Computed values

We ran SCAN+rVV10 on CsRbK2OI2 (space group I4mm) (remark: doubtful) and found that its hole mass (harmonic mean over directions) is 1.939 m_e.
When Hf2V3Co (space group R-3m) is calculated with HSEsol, the density of states within about 0.2 eV of the Fermi level is 0.302 states/eV per atom, the shear modulus (Hill average) is 73.89 GPa, the Young's modulus (Hill average) is 196.5 GPa, the elastic constant C11 is 275.4 GPa, the elastic constant C12 is 128.5 GPa and the elastic constant C13 is 162.1 GPa.
We ran PBEsol+DMFT on ZrVLi (space group P4/nmm) (at p = 2.5 GPa) and found that its largest lasting moment of a d shell in the paramagnet is 0.257 μB, its largest instantaneous moment of a d shell is 1.907 μB and its mass enhancement of the quasiparticles is 1.157.
We ran hybrid DFT (HSE06) on SrLuCuS3 (space group Cmcm) and found that its volume is 21.3 Å³/atom. As measured, it has a volume of 21.15 Å³/atom (298 K, diffraction).
We ran DFT (r2SCAN) on V4Mn5Os (space group Cmmm) (remark: doubtful) and found that its mean distance from Os to its 8 nearest neighbours is 2.628 Å.
When β-nickel monoaluminide is calculated with hybrid DFT (HSE06), the volume is 11.8 Å³/atom. When NiAl (Pm-3m) is measured, the volume is 11.96 Å³/atom (diffraction).
We ran DFT (PBEsol) on cesium lead iodide (space group I4/mcm) and found that its volume is 47.1 Å³/atom. Experiment gives CsPbI3 (Pnma) a volume of 47.46 Å³/atom (295 K, diffraction).
When LiNbRhTl (space group F-43m) is calculated with DFT (r2SCAN), the computed band gap is 0.95 eV.
We ran DFT (r2SCAN) on Al4Se3SH4 (space group P1) (remark: doubtful: it includes the strain energy of another functional's geometry) and found that its formation energy is -0.59 eV/atom.
When Hf2Nb2CN2 (space group Imm2) is calculated with DFT (PBEsol), the elastic Debye temperature is 515.3 K.
When CrIr3 (space group Pm-3m) (+2% axial strain in the [111] direction) is calculated with DFT (r2SCAN), the computed band gap is 0.00 eV.
When Hf3ZrSe5Te3 (space group P3m1) (with the lattice vectors of Hf3TiSe5Te3) is calculated with r2SCAN+rVV10, the mean distance to the nearest neighbour is 2.733 Å and the mean distance from the Zr site to its 6 nearest neighbours is 2.778 Å.
We ran r2SCAN+D3(BJ) on barium hexafluorosilicate (space group Fm-3m) (+4.5% biaxial strain parallel to (001), zero out-of-plane strain) and found that its computed smallest direct gap is 7.363 eV.
We ran DFT (LDA) on ZrTiN2O (space group Fmm2) and found that its volume is 15.4 Å³/atom.
When CuBSSe (space group I212121) is calculated with DFT (PBEsol), the transverse speed of sound in a polycrystal is 3.370 km/s and the elastic Debye temperature is 452.6 K.
When TiSi4C5 (space group I-4m2) is calculated with PET-OMAD-S (machine-learned potential), the elastic constant C44 is 74.01 GPa, the Poisson's ratio (Hill average) is 0.291, the longitudinal speed of sound in a polycrystal is 9.895 km/s, the transverse speed of sound in a polycrystal is 5.370 km/s and the elastic Debye temperature is 805.5 K.
When Ba2Ca2InGa3Al4 (space group I4mm) is calculated with DFT (PBEsol), the density of states within about 0.4 eV of the Fermi level is 0.382 states/eV per atom, the shear modulus (Hill average) is 23.79 GPa, the Young's modulus (Hill average) is 58.59 GPa, the elastic constant C11 is 83.14 GPa, the elastic constant C12 is 8.97 GPa and the elastic constant C13 is 26.19 GPa.
When Sc3Bi2AgSe8 (space group R3m) is calculated with r2SCAN+D3(BJ)-ATM+SOC, the computed smallest direct gap is 0.879 eV.
We ran hybrid DFT (HSE06) on wurtzite zinc telluride (space group P63mc) ((10-10) biaxial strain, ε = +0.75%) and found that its computed band gap is 2.16 eV. In the lab, ZnTe (P63mc) shows a band gap of 2.3 eV (nanostructure, micro-photoluminescence of single nanowires at room temperature).
When Sn5C4Ge (space group I-4m2) is calculated with DFT (r2SCAN) (remark: without LO-TO splitting), the highest zone-center phonon is 595 cm-1.
When Ta4CoSi (space group I422) is calculated with DFT (PBEsol), the bulk modulus is 233 GPa.
We ran DFT (r2SCAN) on Sc2In2YN5 (space group R3m) and found that its electron effective mass is 0.58 m_e.
We ran optB88-vdW on Ca2AuAs (space group Fm-3m) and found that its computed band gap is 0.29 eV.
When thortveitite (scandium disilicate) is calculated with HSE06+BSE, the binding energy of the lowest direct exciton is 1.139 eV, the energy of the lowest bright exciton is 5.841 eV and the refractive index at 589 nm with excitons is 1.870. In the lab, it shows a refractive index of 1.793 (thortveitite, single crystal, at 589 nm, middle principal value).
When ZrNi2Si2 (space group I4/mmm) is calculated with hybrid DFT (HSE06), the volume is 13.5 Å³/atom. Experiment gives it a volume of 13.61 Å³/atom (diffraction).
When ZnCu4S4Te (space group I-4) is calculated with DFT (PBEsol), the density of states within about 0.2 eV of the Fermi level is 0.650 states/eV per atom, the shear modulus (Hill average) is 14.11 GPa, the Young's modulus (Hill average) is 40.13 GPa, the elastic constant C11 is 97.32 GPa, the elastic constant C12 is 75.25 GPa and the elastic constant C13 is 82.71 GPa.
When LaCuAs (space group P63/mmc) is calculated with DFT (PBEsol), the lowest optical phonon at the zone centre (negative if imaginary) is 90.59 cm⁻¹.
We ran DFT (r2SCAN) on W5Ag (space group Cmmm) ((001) biaxial strain, ε = +2%) and found that its volume is 16.5 Å³/atom.
We ran DFT (r2SCAN) on B19 VPt and found that its density of states within about 0.2 eV of the Fermi level is 0.944 states/eV per atom, its mean Fermi velocity is 3.403 10⁵ m/s, its Drude plasma energy (mean over directions) is 5.184 eV and its resistivity times mean free path, ρλ (mean over directions) is 7.782 10⁻¹⁶ Ω m².
We ran DFT (LDA) on rhombohedral antimony telluride (space group R-3m) (remark: without LO-TO splitting) and found that its highest zone-center phonon is 168 cm-1. Experimentally, Sb2Te3 (R-3m) has a highest zone-centre phonon of 165 cm⁻¹ (rhombohedral, Raman spectroscopy).
We ran DFT (PBEsol) on TiMo2Si2C5 (space group R3m) ((0001) biaxial strain, ε = -1%) and found that its lowest optical phonon at the zone centre (negative if imaginary) is 42.06 cm⁻¹.
We ran DFT (PBEsol) on Li2ThGeSe4 (space group P2/m) (with the lattice vectors of Li2ThSnSe4) and found that its lowest optical phonon at the zone centre (negative if imaginary) is -62.87 cm⁻¹, its mean electronic relative permittivity is 9.146 and its long-wavelength refractive index (mean over directions) is 3.024.